Compound & Space group & Method & Result & measured \\
\hline
LiFeTcO₄ & #74 & HSE06 & calculated Eg (direct) 2.70 eV; volumetric mass density 5.08 g/cm³; decomposition energy (negative if stable) 21 meV per atom & - \\
KSiBO4 & I-4 & HSE06 & calculated Eg (direct) 7.19 eV & - \\
RbCdBrCl2 & Imma & HSE06 & calculated Eg (direct) 2.97 eV & - \\
MgP₂N₄ & #7 & HSE06 & calculated Eg (direct) 6.54 eV & - \\
LuAlF₆ & #225 & HSE06 & calculated Eg (direct) 9.52 eV & - \\
CuAlSiSe₄ & #16 & HSEsol & calculated Eg (direct) 1.91 eV; volumetric mass density 4.64 g/cm³; decomposition energy (negative if stable) 35 meV per atom & CuAlSiSe4 (tetragonal): density 4.23 g/cm³ \\
CMTC & #82 & HSE06 & calculated Eg (direct) 3.73 eV & band gap 3.27 eV \\
lithium nitride & #166 & r2SCAN & calculated Eg (direct) 2.20 eV & - \\
CaMn₂P₂ & #164 & r2SCAN & calculated Eg (direct) 1.07 eV & - \\
Li4Ti3O8 & C2 & r2SCAN+U & calculated Eg (direct) 2.79 eV & - \\
CsRb₃Se₂ & #115 & HSE06 & calculated Eg (direct) 2.64 eV & - \\
GaAl₂N₃ & #8 & HSE06 & calculated Eg (direct) 4.72 eV; volumetric mass density 4.28 g/cm³; decomposition energy (negative if stable) 6 meV per atom & GaAl2N3 (alloy, P63mc): band gap 4.87 eV (film, optical transmittance and reflectance) \\